First-principles data

HSEsol gives the (11-20) surface of B2NP (R3m) (8.7 Å film) an ionization potential of 5.33 eV.

PET-OMat-S (machine-learned potential) predicts that ScCoTe(1 1 0) (#216) (film 10.7 angstroms in thickness) has a surface energy of 1.07 J/m2.

optB86b-vdW gives a freestanding sheet of Mo3ReS8 (#8) (2L) a theoretical band gap of 0.00 eV.

GGA-PBE predicts that a neutral Ga vacancy (next to 6 Ga and 6 Ge) in Ga3Ge2 (R-3m) (35-atom cell) has a density of states within about 0.4 eV of the Fermi level of 0.429 states/eV per atom.

vdW-DF gives the (100) surface of TiNbO4 (Cmmm) (6.6 Å film) a density of states within about 0.2 eV of the Fermi level of 0.447 states/eV per atom.

HSE06@PBE gives cubic ZrOS(0 0 1) (film 8.5 angstroms in thickness) an ionization potential of 5.52 eV.

HSE06 hybrid DFT predicts that In3P2As(11-20) (#156) (film 4.2 angstroms in thickness) has a theoretical band gap of 2.34 eV.

GGA-PBEsol predicts that the (11-20) surface of ZnSiN2 (R-3m) (7.1 Å film) has an ionization potential of 4.61 eV.

Experimentally, RuS2 (Pa-3) has a band gap of 1.3 eV (single crystal, optical). DFT-LDA predicts that RuS2 (#58) has a theoretical band gap of 0.65 eV.

r2SCAN meta-GGA predicts that HfTa2Ge6(0 0 1) (#21) (film 13.7 angstroms in thickness) has a mean distance to the nearest neighbour of 2.667 Å, a distance between the film's outermost nuclei of 11.71 Å and a shortest distance between two atoms of 2.585 Å.

GGA-PBEsol predicts that InWO3 (#221) has an elastic Debye temperature of 463.4 K.

GGA-PBE predicts that a thin (001)-oriented layer of Ni3In2Sb2 (roughly 10 angstroms thick, using the ordered phase's crystallographic axes, outermost nickel atoms replaced by palladium) (remark: doubtful) has a density of states within about 0.2 eV of the Fermi level of 0.563 states/eV per atom.

DFT-LDA predicts that Fe2CoNi(1 1 0) (#47) (film 6.1 angstroms in thickness) has a magnetic moment of 1.88 μB/atom.

GGA-PBE predicts that CoNi4Si10 (#71) has a lattice constant a of 3.828 Å, a lattice constant b of 5.413 Å and a lattice constant c of 19.15 Å.

GGA-PBEsol gives Lu2AgCuS4 (#6) a theoretical band gap of 1.54 eV.

GGA-PBE gives Si2CGe (P3m1) a volume of 15.5 Å³/atom.

GGA-PBEsol predicts that TiTaSi4 (#12) has a volume of 14.4 Å³/atom.

HSEsol predicts that O incorporated on the P sublattice (OP) in a sheet of BP (1 of 16 replaced) (remark: doubtful) has a net spin moment of the cell of 1 μB.

GGA-PBE gives ZrCo2 (#227) a density of states within about 0.4 eV of the Fermi level of 1.250 states/eV per atom.

Experimentally, MgO (Fm-3m) has an ionisation energy of 6.7 eV (MIES). r²SCAN+D4 predicts that the (11-20) surface of wurtzite MgO (P63mc) (6.6 Å film) has an ionization potential of 5.85 eV.

r2SCAN meta-GGA gives MgMn6Sn3Ge3 (#187) a formation energy of -0.04 eV/atom.

r2SCAN meta-GGA gives TiSi(0 1 0) (#65) (film 8.4 angstroms in thickness) a surface energy of 1.21 J/m2.

PET-MAD-S 1.6 (machine-learned potential) predicts that a neutral O monovacancy (VO) (next to 2 Mo) in MoO3 (#52) (32-atom supercell, Mo-rich conditions) has a formation energy of 1.08 eV.

GGA-PBEsol predicts that CoNiSi4(1 1 0) (#12) (film 10.8 angstroms in thickness) has a work function of 5.07 eV.

In experiments on CdI2 (P3m1), the volume is 35.47 Å³/atom (diffraction). DFT-LDA predicts that 4H-CdI2 has a volume of 33.4 Å³/atom.

DFT-LDA gives trigonal BaSi2(11-20) (#164) (film 6.1 angstroms in thickness) (remark: doubtful: it includes the strain energy of another functional's geometry) a surface energy of 0.82 J/m2.

PBE+D3(BJ) predicts that GaIn2NAs2(1 0 0) (#119) (film 8.0 angstroms in thickness) has a theoretical band gap of 0.00 eV.

GGA-PBE predicts that CdHgS2 (#31) has a formation energy of -0.42 eV/atom.

GGA-PBE gives Bi incorporated on the Si sublattice (BiSi) (site 1 of 2) in Ta6Ni16Si7 G phase (1 of 7 replaced) (remark: doubtful: it includes the strain energy of another functional's geometry) a substitution energy of 5.21 eV.

r2SCAN meta-GGA gives ZrOSe(0 0 1) (#198) (film 5.8 angstroms in thickness) an electron affinity of 3.28 eV.

HSE06@PBE gives the (001) surface of CaMgO4 (P21/c) (7.7 Å film) an electron affinity of 1.10 eV.

Experimentally, InTaO4 (P2/c) has a volume of 11.98 Å³/atom (diffraction). r2SCAN meta-GGA gives wolframite InTaO4 (P2/c) a volume of 12.2 Å³/atom.